DFT results

hexagonal delafossite ScCuO2 by PET-OMat-S+D3(BJ) (machine-learned potential) -> V/N 13 Å^3/atom [observed: volume 12.77 Å³/atom (100 K, diffraction)]
ordered AlP0.5As0.5 (space group #160), -1.5% uniaxial strain along [0001] by DFT-PBE -> V/N 22 Å^3/atom
indium aluminum nitride (In2AlN3) (space group #156) by r2SCAN+rVV10 -> V/N 14 Å^3/atom
copper oxide (CuO) (space group #225) by DFT-PBE -> V/N 10 Å^3/atom [observed: CuO (C2/c): volume 10.13 Å³/atom (diffraction)]